Computed values

ThCr2Si2-type BaRu2As2 by DFT-r2SCAN → density of states N(E) averaged over approximately E_F ± 0.2 eV 0.346 states/eV per atom
Ti3PtAl4 (space group Pm) by WC → calculated energy gap 0.00 eV
ZrTi3Si4 (space group Pmc21), 30% unlike-species pairs, Pmc21 ordering by DFT-PBEsol → density of states N(E) averaged over approximately E_F ± 0.4 eV 0.393 states/eV per atom, total energy with respect to the P21/m-ordered phase 3.272 meV atom⁻¹
SnGeSe2 (space group Pmn21) by rev-vdW-DF2 → volume 25.3 Å3/atom
CaLaGaO4 (space group I4mm) by DFT-PBE → calculated lowest direct band-gap energy E_dir 3.670 eV
Hf2ZrAl (space group Pmm2), -0.8% equibiaxial strain in (010) by DFT-PBEsol → lattice parameter along the a axis 3.071 Å, lattice constant b 4.996 Å, cell length c 5.250 Å, density ρ 9.797 g/cm^3, avg. NN distance r_NN 2.996 Å, shortest center-to-vertex distance in the Zr coordination polyhedron 3.001 Å
CuGaSTe (space group I212121), -1.6% equibiaxial strain in (010) by PET-OMAD-S (machine-learned potential) → E_strained − E_unstrained 2.659 meV atom⁻¹, direction-averaged in-plane stress σ_ip (positive for tension) -1.190 GPa
cubic cadmium selenide (space group F-43m) by RPBE → incompressibility 39 GPa; vs measured: CdSe (P63mc): bulk modulus 53 GPa
NiAs-type chromium(II) selenide (space group P63/mmc), sheared by +5.4% between the [1-100] and [0001] axes by DFT-PBE (remark: not the ground state) → density of states N(E) averaged over approximately E_F ± 0.2 eV 0.593 states/eV per atom, near-E_F spin polarization 38.21 %, maximum site-projected spin moment 3.561 Bohr magnetons, E_strained − E_unstrained 5.535 meV atom⁻¹, shear stress τ 1.665 GPa; vs measured: unstrained CrSe (P63/mmc): ordered moment 2.9 μB (powder, for Cr, in the basal plane, neutron diffraction)
Ta3Nb5N8 (space group P3m1), +3% equibiaxial strain in (0001) by DFT-PBEsol → density of states N(E) averaged over approximately E_F ± 0.4 eV 0.128 states/eV per atom, E_strained − E_unstrained 44.12 meV atom⁻¹, direction-averaged in-plane stress σ_ip (positive for tension) 21.13 GPa
Ti2PdZn (space group P4/mmm), +1% biaxial strain in the (001) plane by MACE-MPA-0 (machine-learned potential) → lowest ω_opt(Γ) (< 0 if imaginary) 113.0 cm-1
B2 MgAg (space group Pm-3m), +1.5% biaxial strain in the (111) plane by DFT-r2SCAN → lowest ω_opt(Γ) (< 0 if imaginary) 192.4 cm-1
BaNi9Sb5 (space group P63/mmc) by DFT-PBE → calculated E_g sampled on the k-grid (possibly larger than the full-zone gap, set to 0 when less than 0.1 eV) 0.00 eV
Ba2TiZrO6 (space group P4/mmm), +2% uniaxial strain along [100] by DFT-PBEsol → E_strained − E_unstrained 4.180 meV atom⁻¹, applied uniaxial stress (σ > 0 for tension) 5.100 GPa
La3Ti2AlO9 (space group P4/mmm) by DFT-PBEsol → density of states N(E) averaged over approximately E_F ± 0.4 eV 0.319 states/eV per atom
HfZrN2 (space group R-3m), -1.5% equibiaxial strain in (0001) by PW91 → density of states N(E) averaged over approximately E_F ± 0.2 eV 0.305 states/eV per atom, average Fermi velocity 8.306 10⁵ m/s, E_strained − E_unstrained 8.088 meV atom⁻¹, direction-averaged in-plane stress σ_ip (positive for tension) -7.335 GPa
Mo3VS8 (space group Imm2) by GFN1-xTB (tight binding) → density of states N(E) averaged over approximately E_F ± 0.4 eV 0.418 states/eV per atom
Pt3Zn3Sb2 (space group Pmm2), at 8 GPa by optB88-vdW → volume 17.2 Å3/atom
MoReS2Se2 (space group P3m1) by LDA (VWN) → total DOS at the Fermi energy 0.511 states/eV per atom
Nb4N3 (space group I4/mmm), at the lattice parameters of W4N3 by DFT-PBEsol → avg. NN distance r_NN 2.110 Å, mean radius of the first coordination shell around the niobium site 2.125 Å
GeSi2O6 (space group C222), [001] axis strained uniaxially by -0.5% by DFT (LDA) → CBM effective mass 0.54 m_0
W2MoO9 (space group Cmmm), +0.8% biaxial strain in the (001) plane by PW91 (remark: doubtful: the gap is so narrow that the bands may be crossed or inverted) → calculated energy gap 0.13 eV
ZrSi2 (space group Cmcm) by DFT-PBE → incompressibility 126 GPa
Li2RhGa (space group F-43m), -3% equibiaxial strain in (001) by DFT (LDA) → density of states N(E) averaged over approximately E_F ± 0.2 eV 0.322 states/eV per atom, average Fermi velocity 7.667 10⁵ m/s
GaScO3 (space group R-3), [11-20] axis strained uniaxially by -1.5% by DFT-PBEsol → cell length c 13.87 Å, density ρ 5.098 g/cm^3, avg. NN distance r_NN 1.962 Å, shortest center-to-vertex distance in the Ga coordination polyhedron 1.935 Å, distance from gallium to the furthest atom in its first coordination sphere 2.103 Å, mean strain normal to the load axis 0.550 %
silicon diselenide (SiSe2) (space group P-3m1) by DFT-HSE06 → calculated lowest direct band-gap energy E_dir 1.869 eV
Ga4P3N (space group P-43m) by GFN1-xTB (tight binding) → volume 20.1 Å3/atom
In2Ga2As3Sb (space group Pm), (001) biaxial strain, ε_∥ = +3%, ε_⊥ = 0 by DFT-PBEsol → E_strained − E_unstrained 18.57 meV atom⁻¹, direction-averaged in-plane stress σ_ip (positive for tension) 3.478 GPa
HfZrV2Si4 (space group Pm), at the lattice parameters of HfZrTi2Si4 by DFT-r2SCAN → density of states N(E) averaged over approximately E_F ± 0.2 eV 0.586 states/eV per atom
Ta2Cu (space group P4/mmm) by revPBE → calculated energy gap 0.00 eV
Ge4STe3 (space group Pm) by GLLB-SC → calculated energy gap 0.33 eV
AgMnV2O6 (space group Cmcm) by PBE+U → magnetization M 0.60 μB/atom